First-principles data

| Formula | Symmetry | System | experimental value | Method | Result |
|---|---|---|---|---|---|
| SrCa | P-3m1 | - | - | r2SCAN+rVV10 | largest atomic moment 0.11 μB; magnetisation 0.03 T; size of the spin polarisation at Fermi level 9 %; lead of parallel spins over the best other order 67 meV per magnetic atom |
| CuFe2S3 | Imm2 | - | CuFe2S3 (Pnma): volume 18.58 Å³/atom (diffraction) | r²SCAN | volume 18.3 Å³ per atom |
| intermetallic LaRh4Be4 | P4_2/n | - | - | r²SCAN | density 7.69 g/cm³; cohesive energy 5.08 eV/atom; states at Fermi level 0.50 per eV per atom |
| lithium copper nitride (Li2CuN) | Pnma | - | - | r2SCAN+rVV10 | computed band gap 0.00 eV |
| Cd2MnUO6 | C2/c | - | - | PBEsol, on the structure from r2SCAN+U, of the electrons alone | refractive index in PBEsol 2.515; birefringence in PBEsol 0.154 |
| cesium hafnium fluoride (Cs2Hf3F14) | I2_13 | - | - | a learned potential, on a structure that the potential relaxed and DFT didn't | volume by a learned potential, on a structure that it relaxed and DFT didn't 15.73 Å³ per atom; formation energy by a learned potential, on a structure that it relaxed and DFT didn't -3.797 eV per atom; energy above rivals by a learned potential, on a structure that it relaxed and DFT didn't 104 meV per atom |
| thallium nickel chloride (TlNiCl3) | Pm-3m | transition: Néel | TlNiCl3 (P63/mmc): Néel temperature 13 K (magnetic susceptibility) | r2SCAN linear response, Monte Carlo | Néel temperature by linear response 458 K |
| MnP-type FeAs | Pnma | double counting: fixed, kelvin: 600 | FeAs (Pnma): band gap 0 eV (metallic, no gap) | PBEsol+DMFT at 600 K with a fixed double counting, paramagnetic | paramagnet's gap by DMFT 0.0 eV; mass enhancement by DMFT 2.2; electronic heat capacity coefficient γ by DMFT, per formula unit 18.3 mJ/(mol K²); paramagnet's largest lasting local moment along one axis by DMFT 0.8 μB; largest instantaneous local moment along one axis by DMFT 1.89 μB |
| intermetallic Li2EuSn | Fm-3m | - | - | r²SCAN | volume 21.8 Å³ per atom |
| barium zinc arsenide (BaZnAs2) | Imm2 | - | - | r²SCAN | magnetic moment 0.00 μB per atom |
| potassium scandium indium telluride (KSc2InTe4) | R-3m | - | - | HSEsol | computed band gap 0.56 eV |
| CmHfTa3C5 | R3m | - | - | r²SCAN | density 13.94 g/cm³; energy above competing phases -7 meV/atom; cohesive energy 7.92 eV/atom; states at Fermi level 0.19 per eV per atom |